Calculated properties

According to DFT (LDA), InGaAl2O6 in R3 has an electron effective mass of 0.33 m0.
According to AM05, Se replacing I (SeI) in Th$_{2}$SbO$_{2}$I in P4mm (1-in-4 replacement) (remark: doubtful: it includes the strain energy of another functional's geometry) has a ΔE$_{sub}$ of -0.61 eV.
At the DFT (PBEsol) level, a neutral Na-on-Ta antisite defect (NaTa) in Na$_{2}$TaNbO$_{6}$ in R$\bar{3}$ (calculated in a cell of 40 atoms) shows a mean outward relaxation of the nearest neighbours around the defect of 0.152 Å and a largest displacement of a host atom of 0.343 Å.
According to EAM (force field), the (001) facet of W$_{2}$Ag in Fmmm (20.8 Å thin film) has a surface formation energy of 3.07 J/m2.
At the DFT (r2SCAN) level, MgScZr$_{6}$Si$_{8}$ in C2 shows a mean density of states in a window of roughly ±0.4 eV centred on E$_{F}$ of 0.390 states/eV per atom.
According to PET-MAD-S 1.6 (machine-learned potential), a neutral Pt vacancy (VPt) in Ir$_{2}$PtPdSi$_{4}$ in Pm (32-atom cell, μ$_{i}$ = μ$_{i}$(pure element)) has an energy of formation of 2.39 eV.
At the SevenNet-0 (machine-learned potential) level, the (100) facet of Ni$_{2}$GeSi in Pmn2$_{1}$ (6.8 Å thin film) shows a surface formation energy of 1.27 J/m2.
At the DFT (PBE) level, the (11$\bar{2}$0) facet of AlB2-type CaGa$_{2}$ (8.6 Å thin film) shows an E$_{vac}$ − E$_{F}$ of 3.91 eV.
According to DFT (PBEsol), Na replacing Ca (NaCa) in CaPd$_{5}$ in P6/mmm (+1.6% biaxial strain in the (0001) plane, 1/6 doping) has a mean density of states in a window of roughly ±0.4 eV centred on E$_{F}$ of 0.847 states/eV per atom.
According to DFT (PBEsol), a neutral N vacancy (VN) (site 3 of 3) in Lu$_{3}$In$_{2}$N$_{5}$ in C2/m (30-atom cell, μ$_{i}$ = μ$_{i}$(pure element)) (remark: doubtful: it includes the strain energy of another functional's geometry) has an energy of formation of 3.21 eV.
In experiments on HfTiO4 (orthorhombic, Pbcn), the optical gap is 3.42 eV (film, annealed, indirect allowed transition, XPS Hf:Ti 0.38:0.62, optical absorption). At the HSE03 level, the (110) facet of hafnium titanate (HfTiO$_{4}$) in Pmc2$_{1}$ (10.7 Å thin film) shows a computed bandgap energy of 4.43 eV.
When KAuS (Cmcm) is measured, the volume is 26.89 Å³/atom (diffraction). At the r²SCAN+D4 level, KAuS in Cmcm shows a V/N of 26.8 Å³ per atom.
According to DFT (r2SCAN), a neutral C vacancy (VC) in Sc$_{2}$BC$_{2}$ in I4/mmm (calculated in a cell of 25 atoms) has a mean density of states in a window of roughly ±0.4 eV centred on E$_{F}$ of 0.375 states/eV per atom.
According to DFT (PBEsol), Hg$_{2}$TeSe in P$\bar{4}$m2 has a computed energy of the lowest unoccupied state relative to the highest occupied state of 0.000 eV.
According to SevenNet-l3i5+D3(BJ) (machine-learned potential), the (100) surface of BiSbSe3 in Pnma (5.8 Å film) has a surface formation energy of 0.26 J/m2.
According to hybrid DFT (HSE06), pyrite platinum diphosphide has a computed bandgap energy of 1.81 eV.